Calculated properties

Crystal  Space group  System  Method  Remark  Result  expt.
rhombohedral ZrTiPt2Si2  No. 160  -  HLE17  -  theoretical maximum gap around the Fermi energy 0.988 eV; theoretical electronic gap between occupied and empty levels 0.988 eV  -
Y2I2Cl  C2/m  -  HSE06+D3(BJ)  -  theoretical maximum gap around the Fermi energy 0.972 eV; theoretical electronic gap between occupied and empty levels 0.972 eV  -
Na4UO5  I4/m  V substituting for U, 1 in 4  DD-RSH-CAM  doubtful  theoretical maximum gap around the Fermi energy 2.876 eV  -
anticotunnite lithium sulfide  -  neutral Li vacancy (V_Li) (3-fold site), 48-atom cell  HSE06  -  theoretical maximum gap around the Fermi energy 4.984 eV; theoretical electronic gap between occupied and empty levels 0.000 eV  -
monoclinic Si2S3Se  No. 8  substitutional O impurity at the S site (O_S) (site 1 of 3), 6.67% O  rev-vdW-DF2  -  theoretical maximum gap around the Fermi energy 2.620 eV; theoretical electronic gap between occupied and empty levels 2.620 eV  -
alpha-germanium telluride  -  substitutional Ti impurity at the Ge site (Ti_Ge), 1 in 16  HSE06  -  theoretical maximum gap around the Fermi energy 0.781 eV; theoretical electronic gap between occupied and empty levels 0.781 eV; net spin magnetisation per cell 2 μ_B; largest atomic spin magnetic moment 1.576 μ_B  undoped GeTe (R3m): optical gap 0.8 eV (crystalline, approximate absorption edge, probably Burstein-shifted above the true gap)
thortveitite-type zinc pyrovanadate  -  substitutional Co impurity at the vanadium site (Co_V), 25% Co  HSE06  -  theoretical maximum gap around the Fermi energy 2.444 eV; theoretical electronic gap between occupied and empty levels 2.444 eV  -
monoclinic K2TeBr4I2  No. 12  neutral I vacancy (V_I), 36-atom cell  PBEsol+D3(BJ)  doubtful  theoretical maximum gap around the Fermi energy 0.871 eV  -
trigonal MgCdS2  No. 156  -  HSE06  -  theoretical maximum gap around the Fermi energy 2.893 eV; theoretical electronic gap between occupied and empty levels 2.893 eV  -
orthorhombic gold(I) iodide (AuI)  No. 63  substitutional S impurity at the I site (S_I), 1 in 16  optB88-vdW  -  theoretical maximum gap around the Fermi energy 1.252 eV; theoretical electronic gap between occupied and empty levels 0.000 eV  -
monoclinic Ag2In2SiS6  No. 9  substitutional Sb impurity at the Si site (Sb_Si), 1 in 4  HSE06  -  theoretical maximum gap around the Fermi energy 0.765 eV; theoretical electronic gap between occupied and empty levels 0.000 eV  undoped Ag2In2SiS6 (Cc): optical gap 2.06 eV (single crystal, 200 K)
orthorhombic Rb2P3  No. 69  neutral P vacancy (V_P) (site 1 of 2), 30-atom cell  HSE06  doubtful  theoretical maximum gap around the Fermi energy 0.722 eV  -
baddeleyite-type titanium dioxide  No. 14  substitutional Y impurity at the Ti site (Y_Ti), 1 in 8  HSE06  doubtful: this method may have relaxed the cell to another structure than the given one  theoretical maximum gap around the Fermi energy 3.870 eV  undoped TiO2 (anatase, I41/amd): band gap 3.2 eV
monoclinic In7P6As  No. 8  substitutional Sb impurity at the P site (Sb_P) (site 6 of 6), 16.7% Sb  DD-r²SCANH  -  theoretical maximum gap around the Fermi energy 0.816 eV; theoretical electronic gap between occupied and empty levels 0.816 eV  -
In4Al4As5Sb3  Cm  -  HISS+SOC  -  theoretical maximum gap around the Fermi energy 0.995 eV; theoretical electronic gap between occupied and empty levels 0.995 eV  -
tetragonal Sr2As  No. 139  neutral Sr vacancy (V_Sr) (9-fold site), 30-atom cell  r²SCAN  doubtful: the moment doesn't fit the electron count, so bands are partly filled on this k-mesh  theoretical maximum gap around the Fermi energy 0.360 eV; theoretical electronic gap between occupied and empty levels 0.000 eV  -
rhombohedral MgLa2VO6  No. 148  -  HISS  doubtful  theoretical maximum gap around the Fermi energy 4.090 eV  -
CsAgS3  C2/c  -  r²SCANh  -  theoretical maximum gap around the Fermi energy 2.226 eV; theoretical electronic gap between occupied and empty levels 2.226 eV  -
orthorhombic MgZnSe2  No. 31  substitutional Al impurity at the Zn site (Al_Zn), 6.25% Al  PBEsol  -  theoretical maximum gap around the Fermi energy 1.773 eV; theoretical electronic gap between occupied and empty levels 0.000 eV  -
trirutile-type lithium hexafluorotitanate  -  -  HSE06  -  theoretical maximum gap around the Fermi energy 6.819 eV; theoretical electronic gap between occupied and empty levels 6.819 eV  -
NaSeAsS  Cc  Rb substituting for Na, 1 in 8  r²SCAN  -  theoretical maximum gap around the Fermi energy 1.345 eV; theoretical electronic gap between occupied and empty levels 1.345 eV  -
ThNAt  P4/nmm  neutral N vacancy, 24-atom cell  r²SCAN+D3(BJ)  -  theoretical maximum gap around the Fermi energy 1.525 eV; theoretical electronic gap between occupied and empty levels 0.249 eV  -
orthorhombic cadmium metastannate (CdSnO3)  No. 62  substitutional Ga impurity at the Sn site (Ga_Sn), 1 in 8  mBEEF  -  theoretical maximum gap around the Fermi energy 1.625 eV; theoretical electronic gap between occupied and empty levels 0.000 eV  undoped CdSnO3 (Pnma): band gap 3.0 eV (powder)
alpha-arsenic telluride  No. 12  -  rVV10  -  theoretical maximum gap around the Fermi energy 0.305 eV; theoretical electronic gap between occupied and empty levels 0.305 eV  band gap 1.0 eV (298 K)
monoclinic GaAlBAs3  No. 8  neutral interstitial B (B_i), 36-atom cell  OFR2  -  theoretical maximum gap around the Fermi energy 0.816 eV; theoretical electronic gap between occupied and empty levels 0.000 eV  -
tetragonal Cu2HgO4  No. 88  substitutional Zn impurity at the Hg site (Zn_Hg), 1 in 4  HSEsol  -  theoretical maximum gap around the Fermi energy 1.697 eV; theoretical electronic gap between occupied and empty levels 1.697 eV  -
rhombohedral InGa3Se3S  No. 160  -  r²SCAN+D3(BJ)  -  theoretical maximum gap around the Fermi energy 1.276 eV; theoretical electronic gap between occupied and empty levels 1.276 eV  -
monoclinic NaY2AgSe4  No. 10  -  r²SCAN  -  theoretical maximum gap around the Fermi energy 1.966 eV; theoretical electronic gap between occupied and empty levels 1.966 eV  -
monoclinic Ba2LaSbO6  No. 12  -  PBEsol  -  theoretical maximum gap around the Fermi energy 3.978 eV; theoretical electronic gap between occupied and empty levels 3.978 eV  -
pyroxene-type BiGaO3  -  substitutional Zn impurity at the Bi site (Zn_Bi), 1 in 8  HSE06  -  theoretical maximum gap around the Fermi energy 2.862 eV; theoretical electronic gap between occupied and empty levels 0.169 eV; net spin magnetisation per cell 1 μ_B; largest atomic spin magnetic moment 0.188 μ_B  -
Ge3Si11  Cm  neutral Si-on-Ge antisite (site 3 of 3), 28-atom cell  GFN1-xTB (tight binding)  -  theoretical maximum gap around the Fermi energy 0.478 eV; theoretical electronic gap between occupied and empty levels 0.478 eV  -
MgCdZn2Se4  Cm  -  evGW@r²SCAN  -  theoretical maximum gap around the Fermi energy 2.571 eV; theoretical electronic gap between occupied and empty levels 2.571 eV  -